DFT results

Pd5AgP (palladium silver phosphide) (space group P4/mmm, No. 123) by r²SCAN -> average volume per atom 15.3 Å³ per atom
MoWIr6Ge8 (space group R3) by MACE-MPA-0 (machine-learned potential) (remark: without LO-TO splitting) -> maximum zone-center phonon frequency (no LO-TO splitting) 268 cm-1
Co-Pt-Al compound CoPt2Al2 (space group Imm2, No. 44) by PET-OMat-S (machine-learned potential) -> Hill shear modulus 71.32 GPa, modulus of elasticity (Hill average) 187.7 GPa, isotropic Poisson ratio (VRH) 0.316, speed of sound (longitudinal, polycrystalline) 4.731 km s⁻¹, polycrystalline transverse sound velocity 2.454 km s⁻¹, Debye temperature (elastic) 338.4 K
C24H56BiI9N4 (space group P-1), -1.5% uniaxial strain along [010] by HSE06 (remark: doubtful: the cell may not be fully relaxed) -> average volume per atom 13.7 Å³ per atom [measured: unstrained C24H56BiI9N4 (P-1): volume = 12.49 Å³/atom (290 K, diffraction)]